## rhombohedral Ge3Si3N8 [R-3m]
RPBE results
hole effective mass (harmonic mean over directions): 0.819 m_0

## GdZrF7 [P21]
PBE+U results
formation energy from the elements: -4.27 eV/atom

## MoVS4, freestanding sheet
DFT-LDA results
near-Fermi-level density of states (DOS, window half-width ≈ 0.2 eV): 0.540 states/eV per atom

## B4 magnesium sulfide
PBEsol+SOC results
volume per atom: 22.5 Å3/atom
measured: MgS (Fm-3m): volume 17.61 Å³/atom (diffraction)

## hexagonal dinickel germanide [P63/mmc], using the Pt2Ge cell parameters
LAK results
magnetization M: 0.26 μB per atom

## tetragonal Ni5B [I4/mmm]
PET-OMat-S (machine-learned potential) results
remark: without LO-TO splitting
highest optical phonon frequency at Γ: 677 1/cm

## NiP2F12 [I-42d]
PBE+U results
lattice parameter a: 7.156 Å
lattice parameter c: 15.13 Å

## trigonal ZrSnS2Se2 [P3m1], using the TiSnS2Se2 cell parameters
PBE+D3(BJ) results
mean NN distance: 2.585 Å
average of the 6 shortest interatomic distances from the Zr site: 2.599 Å

## orthorhombic CuZnSe2 [Pmc21], using the CuZnS2 cell parameters
AM05 results
near-Fermi-level density of states (DOS, window half-width ≈ 0.2 eV): 0.511 states/eV per atom

## hexagonal Nb3Co3Ge2Si [P-6]
DFT (PBE) results
near-Fermi-level density of states (DOS, window half-width ≈ 0.2 eV): 0.860 states/eV per atom
degree of spin polarisation around EF: -18.60 %
maximum local spin moment: 0.200 μB

## hexagonal AlB5Sb6 [P-62m]
PBE+D3(BJ) results
mass per unit volume: 4.941 g/cc
mean NN distance: 2.184 Å
lattice parameter a: 6.635 Å
lattice parameter c: 7.154 Å
mean radius of the first coordination shell around the antimony site: 2.165 Å

## monoclinic Cd2VPO7 [P21]
PBE+U results
maximum local spin moment: 0.000 μB

## orthorhombic TiZr2O6 [C222]
r2SCAN meta-GGA results
formation energy from the elements: -3.30 eV/atom

## hexagonal HfZrN2 [P-6m2], biaxially strained by -3.6% in the (0001) plane, cell otherwise fixed
LDA+SOC results
near-Fermi-level density of states (DOS, window half-width ≈ 0.2 eV): 0.264 states/eV per atom

## tetragonal ThAu2Al2 [P4/nmm], biaxially strained by +1.5% in the (110) plane
DFT (PBEsol) results
frequency of the lowest Γ-point optical mode (negative values denote imaginary frequencies): 48.98 1/cm

## tetragonal Ba2TiSnO6 [P4/mmm], [001] axis strained uniaxially by +1.2%
DFT (PBE) results
energy relative to the unstrained structure: 1.250 meV per atom
uniaxial stress (+ tensile, − compressive): 2.517 GPa

## cubic Ba6In2NF [Fm-3m]
DFT (PBEsol) results
lattice parameter a: 11.00 Å
mass per unit volume: 5.423 g/cc
mean NN distance: 2.926 Å
shortest Ba–neighbor distance in the first coordination shell: 2.664 Å
longest Ba bond length in the first coordination shell: 2.836 Å

## tetragonal Fe3Ga [I4/mmm]
PET-OMat-S (machine-learned potential) results
remark: not the ground state; doubtful: it relaxed to a cell whose proportions differ from the given one's by over 8%
volume per atom: 12.2 Å3/atom
measured: Fe3Ga (Pm-3m): volume 12.67 Å³/atom (diffraction)

## vacancy-ordered double perovskite Cs2TeCl6 [Fm-3m], +1% biaxial strain in the (001) plane
r2SCAN meta-GGA results
mass per unit volume: 3.369 g/cc
mean NN distance: 2.821 Å
shortest Cs–neighbor distance in the first coordination shell: 3.742 Å
longest Cs bond length in the first coordination shell: 3.777 Å
out-of-plane strain ε⊥ for the (001) orientation: -0.905 %
measured: unstrained Cs2TeCl6 (cubic, Fm-3m): density 3.51 g/cm³

## tetragonal FeAu2Ni [P4/mmm]
DFT (PBEsol) results
remark: not the ground state
near-Fermi-level density of states (DOS, window half-width ≈ 0.2 eV): 1.306 states/eV per atom
degree of spin polarisation around EF: -74.59 %
maximum local spin moment: 2.989 μB

## Ti2AlC MAX phase [P63/mmc]
r2SCAN meta-GGA results
frequency of the lowest Γ-point optical mode (negative values denote imaginary frequencies): 99.98 1/cm

## orthorhombic In3P2As [Imm2]
GFN1-xTB (tight binding) results
frequency of the lowest Γ-point optical mode (negative values denote imaginary frequencies): 39.89 1/cm

## trigonal Co2NiSi3 [P-3m1], using the Co2NiAl3 cell parameters
LDA (VWN) results
near-Fermi-level density of states (DOS, window half-width ≈ 0.2 eV): 0.561 states/eV per atom

## trigonal Ga2AlP3 [P3m1]
LDA+SOC results
me*: 0.36 m_0